DFT results

At the revPBE level, orthorhombic titanium orthosilicate (space group Cmmm) (+3% uniaxial deformation along [001]) shows a volume of 9.7 Å³/atom.

According to optB88-vdW, NbReS2Se2 (space group P-6m2) (+3% biaxial strain in the (0001) plane) has a volume of 21.7 Å³/atom.

At the DFT-PBEsol level, hexagonal Mo<sub>2</sub>VTiN<sub>4</sub> (space group P-6m2) shows a volume of 9.4 Å³/atom.

Experimentally, AlSb (F-43m) has a volume of 28.86 Å³/atom (diffraction). According to SCAN, rhombohedral aluminum antimonide (space group R-3m) has a volume of 22.2 Å³/atom.

At the PBE+U level, cubic Ga<sub>4</sub>Pt<sub>13</sub>Eu<sub>6</sub> (space group Im-3m) shows a volume of 20.1 Å³/atom.

According to PBE+D3(BJ), hexagonal ordered W<sub>0.5</sub>Mo<sub>0.5</sub>S<sub>2</sub> (space group P-6m2) ((0001) in-plane biaxial strain of -3%) has a volume of 16.5 Å³/atom.

According to PET-OMAD-S (machine-learned potential), rhombohedral CdSnSeTe (space group R3m) has a volume of 26.5 Å³/atom.

At the DFT-PBE level, rhombohedral Rh<sub>2</sub>ScY<sub>4</sub>Mg (space group R-3m) shows a volume of 23.4 Å³/atom.

According to rigid-ion Morse (force field), MgZn3O4 (space group Pmm2) (-0.75% biaxial strain in the (001) plane) has a volume of 11.7 Å³/atom.

According to rigid-ion Morse (force field), monoclinic Si<sub>2</sub>GeO<sub>6</sub> (space group C2) has a volume of 13.7 Å³/atom.

According to DFT-r2SCAN, trigonal ordered CdSe<sub>0.75</sub>Te<sub>0.25</sub> (space group P3m1) has a volume of 30.4 Å³/atom.

According to DFT-PBE, monoclinic Pb<sub>3</sub>Sn<sub>2</sub>Si<sub>3</sub> (space group Pm) ((001) in-plane biaxial strain of -2.4%) has a volume of 31.1 Å³/atom.

According to r²SCAN+rVV10, monoclinic CoRuSi (space group Pm) has a volume of 11.8 Å³/atom.

At the PET-MAD-S 1.6 (machine-learned potential) level, trigonal Zn<sub>6</sub>SSe<sub>5</sub> (space group P3m1) shows a volume of 22.2 Å³/atom.

According to DFT-PBE, ZnSnH6 (space group Imma) has a volume of 14.9 Å³/atom.

Experimentally, PbHfO3 (Pbam) has a volume of 14.12 Å³/atom (diffraction). According to PET-OMAD-S (machine-learned potential), cubic PbHfO3 (space group Pm-3m) has a volume of 13.9 Å³/atom.

At the SevenNet-l3i5 (machine-learned potential) level, monoclinic NiCoSi<sub>4</sub> (space group C2/m) ((001) in-plane biaxial strain of +3%) shows a volume of 13.2 Å³/atom.

According to GFN1-xTB (tight binding), Ga2Al3P2As3 (space group Cm) has a volume of 22.1 Å³/atom.

At the DFT-r2SCAN level, IrCo2NiAl4 (space group Pmmm) (-1.5% biaxial strain in the (001) plane) (remark: doubtful) shows a volume of 11.9 Å³/atom.

According to DFT-PBE, IrCuAl (space group C2/m) (at 4 GPa) has a volume of 13.3 Å³/atom.

Measurements on SnO2 (P42/mnm) find a volume of 11.91 Å³/atom (diffraction). At the optB86b-vdW level, SnO2 (space group P6222) shows a volume of 22.7 Å³/atom.

At the GFN1-xTB (tight binding) level, SiGe (space group Cm) (+1.5% uniaxial strain along [100]) shows a volume of 24.9 Å³/atom.

According to DFT-PBEsol, TiSiC2 (space group P63mc) has a volume of 11.6 Å³/atom.

At the PET-MAD-S 1.6 (machine-learned potential) level, Co2HfSi2 (space group I4/mmm) (at 4 GPa) shows a volume of 12.8 Å³/atom.

At the PET-OMat-S (machine-learned potential) level, orthorhombic MoGeSi (space group Cmcm) shows a volume of 14.4 Å³/atom.

Measurements on KCl (Fm-3m) find a volume of 31.15 Å³/atom (diffraction). At the DFT-PBEsol level, B2 potassium chloride shows a volume of 25.9 Å³/atom.

At the SevenNet-l3i5 (machine-learned potential) level, hexagonal Pd<sub>2</sub>Ge (space group P6<sub>3</sub>/mmc) shows a volume of 15.4 Å³/atom.

According to EAM (force field), trigonal Ta<sub>2</sub>W (space group P-3m1) has a volume of 17.2 Å³/atom.

At the DFT-PBE level, cubic ZnAu<sub>2</sub> (space group Fd-3m) shows a volume of 19.4 Å³/atom.

At the PET-OMAD-S (machine-learned potential) level, Mg2GeSiN4 (space group Pc) (+2% uniaxial strain along [100]) shows a volume of 11.4 Å³/atom.

At the DFT-PBEsol level, trigonal VTiZrN<sub>3</sub> (space group P3m1) shows a volume of 9.8 Å³/atom.

According to DFT-PBE, hexagonal InAg (space group P-6m2) has a volume of 21.4 Å³/atom.